Task: estimate the HSE06 result for SiN2 (Pa-3).
Answer: computed E$_{g}$ 6.89 eV

Task: estimate the PBEsol result for a tetragonal ZnTiMg(001) slab (P4/nmm) (10.3 Å slab).
Answer: work function Φ 3.71 eV

Q: What does r2SCAN give for As replacing Ni in β1-trinickel silicide (1 of 24 replaced)?
A: The substitution energy is 1.91 eV.

Q: What does r2SCAN give for the (10-11) surface of Fr2BiF6 (P-3m1) (7.6 Å film)?
A: The surface energy per unit area is 0.16 J/m².

Task: estimate the LDA result for a hexagonal SnPtMg$_{2}$(0001) slab (P6$_{3}$/mmc) (12.6 Å slab) (remark: doubtful: it includes the strain energy of another functional's geometry).
Answer: surface energy per unit area 1.01 J/m²

Task: estimate the WC result for a tetragonal Zn$_{2}$Ag$_{2}$Ba(100) slab (I4/mmm) (9.4 Å slab).
Answer: DOS within ~0.2 eV of E$_{F}$ 0.418 states/eV per atom

Q: What does HISS give for a trigonal Al$_{3}$Cu$_{4}$Ag(11$\bar{2}$0) slab (P3m1) (4.1 Å slab) (remark: doubtful: it includes the strain energy of another functional's geometry)?
A: The surface energy per unit area is 1.22 J/m².

Task: estimate the r²SCAN+SOC result for N replacing C in hexagonal ZnTa$_{3}$C$_{2}$ (P6$_{3}$/mmc) (1 of 16 replaced).
Answer: substitution energy -0.54 eV

Q: What does PBEsol give for neutral antisite Ta on the Nb sublattice (next to 4 Mo and 4 Nb) in orthorhombic Mo$_{3}$Nb$_{2}$Ta (Pmma) (24-atom host supercell)?
A: The DOS within ~0.4 eV of E$_{F}$ is 0.722 states/eV per atom.

Task: estimate the MACE-MPA-0 (machine-learned potential) result for a tetragonal ZrBaN$_{2}$(100) slab (P4/nmm) (6.2 Å slab).
Answer: surface energy per unit area 1.04 J/m²

Q: What does PBEsol+DMFT give for I replacing Te (site 3 of 3) in orthorhombic VAg$_{3}$Te$_{4}$ (Pmn2$_{1}$) (1 of 16 replaced)?
A: The highest long-lived on-site d-electron moment in the paramagnetic (PM) phase is 1.875 μ_B and the maximum equal-time d-shell moment is 2.548 μ_B.

Task: estimate the r²SCAN+D3(BJ) result for SrCaI4 (P2/m).
Answer: conduction-band effective mass 0.68 m₀

Q: What does r²SCAN+SOC give for Zr replacing Y in orthorhombic Ni$_{5}$YB$_{2}$ (Immm) (1 of 4 replaced)?
A: The substitution energy is -0.05 eV.

Q: What does PBEsol give for trigonal Ga$_{2}$Rh$_{2}$Ge (P$\bar{3}$m1)?
A: The E$_{f}$ is -0.51 eV atom⁻¹.

Q: What does LDA give for Sb substituting for Se (site 4 of 5) in Sn4Ge4S3Se5 (Pm) (1 in 10) (remark: doubtful: it includes the strain energy of another functional's geometry)?
A: The substitution energy is 1.50 eV.

Q: What does r2SCAN give for Mn replacing Co (site 1 of 2) in tetragonal NiCo$_{4}$Si$_{10}$ (I4/mmm) (x_Mn = 12.5%) (remark: doubtful)?
A: The M$_{tot}$ per cell is 1.927 μ_B and the maximum atom-resolved spin moment is 1.804 μ_B.

Q: What does r²SCAN+rVV10 give for O replacing N in tetragonal PdLaGeN (P4/nmm) (1 of 8 replaced)?
A: The substitution energy is -2.36 eV.

Task: estimate the HSE06 result for orthorhombic BiFeO$_{4}$ (Cmmm).
Answer: maximum atom-resolved spin moment 4.219 μ_B

Q: What does HSE06 give for tetragonal gallium monoarsenide (P4$_{2}$/mnm)?
A: The avg. NN distance r$_{NN}$ is 2.446 Å, the lattice constant a is 6.942 Å, the c is 4.021 Å and the mean Ga–neighbor distance (4 nearest neighbors) is 2.466 Å.

Task: estimate the r2SCAN result for N substituting for O in SrHOBr (P63mc) (1 in 8) (remark: doubtful: differences from other cells or methods may come from unequal k-meshes, smearings or other settings).
Answer: maximum atom-resolved spin moment 0.297 μ_B

Task: estimate the PBEsol result for a neutral Y vacancy defect (14-fold site) in orthorhombic SnNi$_{2}$Y$_{5}$ (Fmmm) (32-atom supercell, elemental reference states).
Answer: defect formation energy 1.42 eV

Q: What does PBEsol give for the (100) surface of HfRhAl (Pnma) (12.6 Å film)?
A: The surface energy per unit area is 2.08 J/m².

Q: What does HSE06 give for Pb2ZnReO6 (I4/m)?
A: The maximum atom-resolved spin moment is 0.918 μ_B.

Task: estimate the HSE06 result for an orthorhombic Ga$_{6}$Mn$_{5}$(001) slab (Immm) (17.7 Å slab).
Answer: work function Φ 4.28 eV

Task: estimate the optB86b-vdW result for an orthorhombic InAg$_{2}$Mg$_{8}$(010) slab (Imm2) (21.3 Å slab).
Answer: DOS within ~0.2 eV of E$_{F}$ 0.386 states/eV per atom

Q: What does r2SCAN give for Hg replacing Cd (site 5 of 5) in triclinic Zn$_{2}$Cd$_{5}$S$_{7}$ (P1) (1 of 10 replaced)?
A: The lattice constant a is 4.034 Å, the b lattice parameter is 6.999 Å, the c is 12.29 Å, the average nearest-neighbor distance at the 4-coordinate dopant site is 2.562 Å and the ΔV$_{atom}$/V$_{atom}$ is 0.166 %.

Task: estimate the PBEsol result for a neutral Rh vacancy defect in cubic SnPdRhHf (F$\bar{4}$3m) (32-atom host supercell).
Answer: DOS within ~0.4 eV of E$_{F}$ 0.575 states/eV per atom

Q: What does r2SCAN give for Si substituting for P in CaAg4P2 (Cmmm) (12.5% Si)?
A: The DOS within ~0.4 eV of E$_{F}$ is 0.231 states/eV per atom.

Task: estimate the LDA result for Al replacing Ga (next to 2 Co and 3 Ga) in tetragonal Ga$_{6}$CoLa (P4/mmm) (1 of 24 replaced).
Answer: DOS within ~0.4 eV of E$_{F}$ 0.402 states/eV per atom

Q: What does PBEsol give for In2Si2O7 (Fd-3m)?
A: The mean atomic volume is 9.6 Å³ per atom.
Experiment gives In2Si2O7 (C2/m) a volume of 11.89 Å³/atom (300 K, diffraction).

Q: What does SevenNet-0 (machine-learned potential) give for hexagonal Ni$_{6}$HfSi$_{6}$ (P6/mmm)?
A: The lowest zone-centre optic mode frequency (negative when imaginary) is -61.82 1/cm.

Q: What does r²SCAN+SOC give for a neutral Ir vacancy defect (site 2 of 3) in monoclinic Ir$_{3}$Ru$_{3}$V$_{2}$ (Pm) (32-atom host supercell)?
A: The DOS within ~0.4 eV of E$_{F}$ is 0.931 states/eV per atom.